Computed values

- LaOs2B2 (Fddd): DFT (r2SCAN) ΔE<sub>f</sub> -0.52 eV per atom
- Ba<sub>2</sub>RhPdB<sub>2</sub>N<sub>2</sub> (P-4m2, #115): DFT (r2SCAN) ΔE<sub>f</sub> -0.86 eV per atom
- NaGdRu<sub>3</sub>Si<sub>3</sub> (P4/nmm, #129): DFT (r2SCAN) ΔE<sub>f</sub> -0.74 eV per atom
- CsTl<sub>3</sub>Mo<sub>2</sub>O<sub>8</sub> (P-3m1, #164): r2SCAN+rVV10 ΔE<sub>f</sub> -1.84 eV per atom
- DyPaO<sub>4</sub> (I4<sub>1</sub>/amd, #141): DFT (r2SCAN) ΔE<sub>f</sub> -4.04 eV per atom
- Ba<sub>4</sub>ZrO<sub>6</sub> (R-3c, #167): DFT (r2SCAN) ΔE<sub>f</sub> -3.10 eV per atom
- IrCd<sub>4</sub> (Im-3m, #229): DFT (r2SCAN) ΔE<sub>f</sub> -0.04 eV per atom
- TiWB<sub>2</sub> (Amm2, #38): DFT (r2SCAN) ΔE<sub>f</sub> -0.82 eV per atom
- TlAgF<sub>2</sub> (Pnma, #62), NM calculation: DFT (r2SCAN) ΔE<sub>f</sub> -1.52 eV per atom
- WO3 (Fd-3m): DFT (r2SCAN) ΔE<sub>f</sub> -2.26 eV per atom [experimental value: WO3 (monoclinic, P21/c): formation enthalpy = -2.184 eV/atom (298 K)]
- ScCu<sub>4</sub>Al (F-43m, #216): DFT-LDA ΔE<sub>f</sub> -0.32 eV per atom
- Ca<sub>2</sub>Ga<sub>2</sub>O<sub>5</sub> (Ima2, #46): DFT (r2SCAN) ΔE<sub>f</sub> -2.63 eV per atom
- PtGa (P4/mmm, #123): DFT (r2SCAN) ΔE<sub>f</sub> -0.49 eV per atom [experimental value: PtGa (P213): formation enthalpy = -114.6 kJ/mol (298 K, direct synthesis calorimetry)]
- Ca<sub>4</sub>GeI<sub>4</sub> (C2/m, #12): r2SCAN+rVV10 ΔE<sub>f</sub> -1.50 eV per atom
- BeIn15As15Se (Cm): HSEsol ΔE<sub>f</sub> -0.26 eV per atom
- Nb<sub>11</sub>Pd (P4/mmm, #123): DFT (r2SCAN) ΔE<sub>f</sub> -0.07 eV per atom
- SnTa2SeS4 (P21/c): r2SCAN+rVV10 ΔE<sub>f</sub> -1.02 eV per atom
- Al8P6Te3 (P3m1): DFT (r2SCAN) ΔE<sub>f</sub> -0.58 eV per atom
- BaYPt<sub>4</sub> (F-43m, #216): DFT (r2SCAN) ΔE<sub>f</sub> -0.91 eV per atom
- Rb<sub>2</sub>ScHfO<sub>3</sub>N (Pmm2, #25): r2SCAN+rVV10 ΔE<sub>f</sub> -2.56 eV per atom
- Sr2PdO3 (Pmm2): r2SCAN+rVV10 ΔE<sub>f</sub> -2.29 eV per atom
- Pb<sub>16</sub>PdZr<sub>3</sub>Ti<sub>12</sub>O<sub>48</sub> (P4mm, #99): r2SCANh ΔE<sub>f</sub> -2.46 eV per atom
- MgAl8V3O16 (P1): r2SCAN+U ΔE<sub>f</sub> -3.08 eV per atom
- Bi<sub>4</sub>As<sub>3</sub>Se (Pm, #6): r2SCAN+rVV10 ΔE<sub>f</sub> -0.07 eV per atom